DFT results

[DFT-r2SCAN] SrPtSi in P2_13, no. 198: ΔE_f = -1.1 eV atom⁻¹
[DFT-r2SCAN] NaAlTi2O6 in R-3: ΔE_f = -3.1 eV atom⁻¹
[DFT-PBE] half-Heusler LaPtBi in F-43m: computed band gap E_g = 0.0 eV
[VASP (HSE06, coarse mesh)] AlIn3Sb4 under −2% strain: coefficient of radiative recombination (B) = 1.85 10⁻¹⁰ cm³/s, log10 of the direct Auger recombination coefficient for holes = -28.86 cm⁶/s, min(ΔE_ΓX, ΔE_ΓL) = 0.256 eV
[r2SCAN+D4] chalcopyrite ZnGeAs2: mean atomic volume = 22 Å3/atom; vs measured: volume = 22.40 Å³/atom (diffraction)
[B3LYP-D3(BJ)] Me3SiN(CC(F)(F)F)2 at 100 °C: transition state energy E_TS on the oxide surface = 0.88 eV, energy change for the reaction on oxide = -0.76 eV
[HSE06, with the vacuum from r2SCAN+rVV10] Li2PdCl6 in Pnnm, no. 58, (101)-oriented surface: ionization energy (HSE06) = 8.45 eV, electron affinity χ of the lowest-energy surface calculated with HSE06 = 5.73 eV
[VASP (PBEsol)] CuGaSe2:Mg (N_Mg = 10^19 cm⁻³, T_growth = 850 °C, anion share = 1, Cu share = 1): E_A − E_V = 0.0408 eV
[HSE06 defect energies in mass action] 10^18 cm⁻³ Zn-doped GaSe from growth at 900 °C and anion share 0.8 (remark: in holes, at the solubility limit): base-10 logarithm of the doping limit per cm³ = 16.28
[r2SCAN+rVV10] LaPdBi in P4/nmm, no. 129: density = 9.38 g/cm³, energy relative to competing phases = 112 meV/atom, E_coh per atom = 4.72 eV atom⁻¹, N(E_F) = 0.17 per eV per atom
[DFT-PBEsol] HoPtCuSi2 in P4/nmm, no. 129: ΔE_f = -0.9 eV atom⁻¹
[DFT-r2SCAN] bcc Fe: mean atomic volume = 12 Å3/atom; vs measured: volume = 11.77 Å³/atom (300 K, diffraction)